Zr7N8 (space group P-1), O interstitial; r2SCAN; single-atom oxygen binding energy in the host: 0.88 eV; excess volume of the cell with one added O atom over the pristine cell: 10.0 Å³; change in total magnetization of the cell upon insertion of one O atom: 0.00 μB
GeSeS (space group P21/c), I substitutional on Se; the study of a defect in HSE06 (with r2SCAN+rVV10's lattice and size correction); donor ionisation energy EC − ED calculated with HSE06: 0.97 eV; EA − E_VBM of the defect (HSE06): 1.82 eV; deepest defect level from the nearest band edge (HSE06): 0.97 eV
TlCu4Se3 (space group P4/mmm); PBEsol; bulk modulus K: 56 GPa
LiCuInGaTe4 (space group I-4); HSE06; calculated energy gap: 1.7 eV
CuAl2-type dichromium boride; r2SCAN; elongation of the equilibrium crystal habit: 1; flatness of the Wulff polyhedron: 1.04; weighted surface energy of the Wulff shape: 3.70 J m-2; formation energy at a particle size of 5 nm: 0.047 eV atom⁻¹; sphericity of the Wulff shape: 0.97; proportion of the equilibrium crystal habit covered by {001} faces: 3 %
Zn8MoP8Se7S16 (space group Cm); r2SCAN+D4; bulk modulus K: 24 GPa
ZrN (zirconium nitride) (space group P63/mmc); PBEsol; enthalpy of formation: -1.9 eV atom⁻¹; vs experimental value: ZrN (Fm-3m): formation enthalpy -87 kcal/mol (298 K)
Cd2Si2As3P (space group C2), Be interstitial; r2SCAN, against HSE06's band edges; donor transition level below the conduction band minimum: 0.63 eV; distance of the deepest charge transition level from the closer band edge: 0.63 eV
ordered In0.75Ga0.25P (space group I-42m); HSE06; calculated direct gap Eg^dir: 1.67 eV; vs experimental value: In0.75Ga0.25P (P63mc): band gap 1.6 eV (nanostructure, 10 K, photoluminescence assigned to band-to-band emission)
orthorhombic calcium zirconate; r2SCAN0, of the electrons alone, at long wavelengths; refractive index: 1.954; n_max − n_min: 0.014; vs experimental value: refractive index 2.05 (orthorhombic perovskite, at 589 nm, least principal value)
Ti2Si2O7 (space group C2/m); r2SCAN+rVV10; bulk modulus K: 180 GPa
Be2SnGeP4 (space group I-4), (110) surface; r2SCAN+rVV10 (remark: about 0.6 eV less on a face of like energy); electron affinity (semilocal DFT): 4.34 eV; VBM depth below vacuum (semi-local functional): 5.46 eV